First-principles data

Sr₂PbRuO₆ (space group P4/mmm, No. 123); SevenNet-0 (machine-learned potential); mean atomic volume: 14.6 Å³/atom
In₂BiF (space group P4/nmm, No. 129); SevenNet-l3i5 (machine-learned potential) (remark: without LO-TO splitting); highest Γ-point phonon frequency: 191 cm^-1
ordered Ga₀.₅Al₀.₅P (space group P3m1, No. 156), +1% [0001] uniaxial strain, lateral dimensions fixed; GLLB-SC; electron effective mass m*: 0.30 mₑ
LaYTa₂O₈ (space group C2, No. 5); SevenNet-0 (machine-learned potential); formation enthalpy: -3.28 eV/atom
wurtzite gallium nitride (space group P6₃mc, No. 186); GFN1-xTB (tight binding); polycrystalline shear modulus in the Voigt-Reuss-Hill approximation: 52.84 GPa; modulus of elasticity (Hill average): 134.1 GPa; single-crystal elastic constant C11: 174.5 GPa; single-crystal elastic constant C12: 63.55 GPa; single-crystal elastic constant C13: 48.49 GPa; single-crystal elastic constant C33: 200.1 GPa [expt.: shear modulus = 123 GPa (isotropic average of measured elastic constants), Young's modulus = 287 GPa (wurtzite), C11 = 390 GPa (298 K), C12 = 145 GPa (wurtzite, single crystal, bulk), C13 = 106 GPa (single crystal, 300 K), C33 = 400 GPa (298 K)]
Sn4As3 (space group R-3m); PBE; formation enthalpy: -0.06 eV/atom
cubic SrSnO3 (space group Pm-3m); r2SCAN; mean atomic volume: 13.4 Å³/atom [expt.: SrSnO3 (Pnma): volume = 13.07 Å³/atom (diffraction)]
ordered Hf₀.₅Zr₀.₅O₂ (space group Pc, No. 7); GLLB-SC; hole eff. mass (directional harmonic avg.): 2.570 mₑ